Simulation summary

PET-OMAD-S+D3(BJ) (machine-learned potential) run on strontium calcium titanium oxide SrCaTi2O6 (space group I-42m, No. 121) finished: volume per atom = 11 Å3/atom
DFT-PBE run on SiGe (space group Pmma, No. 51), point defect F(i)×, +3% biaxial strain in the (010) plane (cubic {110}), 32-atom supercell, Si-rich conditions (remark: doubtful: it includes the strain energy of another functional's geometry) finished: energy of formation = -1.8 eV
DFT-HSE06 run on InTe (indium monotelluride) (space group P63/mmc, No. 194), sheet, 2 layers thick finished: calculated band gap Eg = 1.7 eV; vs experimental value: InTe (P63/mmc): band gap 2.1 eV (film, 1 layer, scanning tunnelling spectroscopy)
DFT-PBEsol run on Sb4S3Te3 (space group P-1) finished: lattice parameter a = 4.066 angstrom, b lattice parameter = 6.886 angstrom, c lattice constant = 10.02 angstrom
DFT-PBEsol run on indium gallium arsenide InGaAs2 (space group Cm, No. 8) finished: volume per atom = 25 Å3/atom
PET-OMAD-S (machine-learned potential) run on SnZnSSe (space group R3m, No. 160) (remark: doubtful: it includes the strain energy of another functional's geometry) finished: formation energy from the elements = -0.5 eV atom⁻¹
DFT-PBEsol run on AgRu (space group P-6m2) finished: N(E) within ~0.2 eV of EF = 1.387 states/eV per atom, mean Fermi speed = 3.421 10⁵ m/s
MACE-MPA-0 (machine-learned potential) run on cesium tin lead bromide Cs3SnPb2Br9 (space group P-3m1, No. 164) finished: highest phonon frequency at q = 0 for the cell used in the calculation = 179.3 cm-1
HSE06@PBE run on alpha-PbO2-type germania, (100)-oriented surface, 4.3 Å thick finished: VBM depth below vacuum = 9.5 eV
HSE06@PBE run on aluminum gallium arsenide AlGa2As3 (space group Cmc21, No. 36), (010)-oriented surface, 6.9 Å thick finished: calculated band gap Eg = 2.1 eV
DFT-PBE run on In2CN (space group R-3m, No. 166), (11-20)-oriented surface, 8.4 Å thick finished: N(E) within ~0.2 eV of EF = 0.494 states/eV per atom
DFT-PBEsol run on hafnium tin oxide HfSnO4 (space group Cmmm, No. 65) finished: calculated band gap Eg = 2.3 eV
DFT-PBEsol run on CuO (space group P42/mmc), (101) surface, 10.1 Å film finished: mean nearest-neighbour distance = 1.873 angstrom, separation of the film's two opposite outermost atomic planes = 8.601 angstrom, min. internuclear distance = 1.822 angstrom
DFT (LDA) run on HfTi2N2O (space group I4mm) finished: volume per atom = 10 Å3/atom
DFT-PBE run on ScS, (001) film, about 8 Å thick, with Sn for the outermost Sc finished: N(E) within ~0.2 eV of EF = 0.489 states/eV per atom
DFT (LDA) run on InGa3Se2S2 (space group P3m1, No. 156), point defect Pb(In), 1 of 4 replaced (remark: doubtful: it includes the strain energy of another functional's geometry) finished: ΔE_sub = 1.6 eV